Measurements on Ga0.2In0.8N (alloy, P63mc) find a band gap of 0.98 eV (film, 10 K, photoluminescence).
Q: What does HSE06 give for In4GaN5 [I4/m] (-1.6% uniaxial strain along [100])?
A: The theoretical energy gap is 1.32 eV.

Task: estimate the mBEEF result for intermetallic Sc4Au3Cu [No. 123] (biaxially strained by +1.5% in the (001) plane).
Answer: theoretical energy gap 0.00 eV

As measured, CoSn (P6/mmm) has a band gap of 0 eV (metallic, no gap).
Q: What does AM05 give for intermetallic CoSn [No. 12]?
A: The theoretical energy gap is 0.00 eV.

Q: What does GGA-PBEsol give for Ge1 Nd1 Pt2 Si1 [No. 107] ([001], [100] shear strain component = +2.4%)?
A: The theoretical energy gap is 0.00 eV.

Task: estimate the HSEsol result for NaHoO2 (sodium holmium oxide) [No. 166].
Answer: theoretical energy gap 5.18 eV

In the lab, YB2 (P6/mmm) shows a band gap of 0 eV (metallic, no gap).
Q: What does HSE06 give for AlB2-type YB2?
A: The theoretical energy gap is 0.00 eV.

Q: What does GW (G₀W₀@HSE06) give for KGaTe2 [I-42d]?
A: The theoretical energy gap is 2.73 eV.

Task: estimate the LDA result for HfZr2S5Te [P1] (+2% biaxial strain in the (001) plane).
Answer: theoretical energy gap 0.78 eV

Q: What does HSE06 give for intermetallic MgMnCo2 [No. 166]?
A: The theoretical energy gap is 0.00 eV.

Task: estimate the HSE06 result for Na3NiO2 (sodium nickel oxide) [No. 136] (ferromagnetic) (remark: doubtful).
Answer: theoretical energy gap 2.76 eV

Q: What does HSE06 give for C2 Ga1 S1 Ti4 [No. 187]?
A: The theoretical energy gap is 0.00 eV.

Task: estimate the LDA result for As1 I1 Se1 [No. 2] (lattice fixed to that of AsSI).
Answer: theoretical energy gap 0.81 eV

Task: estimate the HSE06 result for Al2 As7 B3 Ga2 [No. 160] (biaxially strained by +3% in the (0001) plane).
Answer: theoretical energy gap 0.76 eV

Q: What does GGA-PBEsol give for Rh4BiP3S4 [P1] (P1 order with 42% unlike pairs)?
A: The theoretical energy gap is 0.86 eV.

Q: What does GW (G₀W₀@r²SCAN) give for Ba2OsBiO6 (barium osmium bismuth oxide) [No. 148]?
A: The theoretical energy gap is 1.87 eV.

Q: What does HSE06 give for intermetallic TaNbCo3Al3 [No. 99] (biaxially strained by -1% in the (001) plane)?
A: The theoretical energy gap is 0.00 eV.

Q: What does HSE06 give for Bi2 Cl1 S4 Sc1 [No. 12] (1.5 GPa)?
A: The theoretical energy gap is 2.56 eV.

Task: estimate the HSE06 result for intermetallic TaIr5 [No. 12] (lattice fixed to that of TaPt5).
Answer: theoretical energy gap 0.00 eV

Q: What does HSE06 give for intermetallic Sr2AgCd [No. 11]?
A: The theoretical energy gap is 0.00 eV.

Q: What does HSEsol give for Al4 As2 Cd1 P2 S1 [No. 6] (biaxially strained by +0.75% in the (001) plane)?
A: The theoretical energy gap is 2.08 eV.

In experiments on BaMgF4 (Cmc21), the optical gap is 9.5 eV (absorption onset from transmission and excitation spectra).
Q: What does HSE06 give for BaMgF4 (barium magnesium fluoride) [No. 63]?
A: The theoretical energy gap is 9.23 eV.

Task: estimate the HISS result for C9H3BCl4F2N2 [No. 2].
Answer: theoretical energy gap 2.20 eV

Measurements on unstrained CuInSe2 (chalcopyrite, I-42d) find a band gap of 1.0 eV (298 K).
Task: estimate the r²SCAN result for chalcopyrite CuInSe2 [No. 122] ([001], [100] shear strain component = +5.4%).
Answer: theoretical energy gap 0.00 eV

Task: estimate the GGA-PBEsol result for Ge2 Hg1 Mg1 P4 [No. 82] (uniaxial [001] strain of -2.4%).
Answer: theoretical energy gap 0.92 eV